Simulation summary

compound	space group	functional	cell volume per atom [Å³ per atom]	measured
Fe1 Ni3	R-3m	PBEsol	11	Fe1 Ni3 (Pm-3m): volume = 11.14 Å³/atom (diffraction)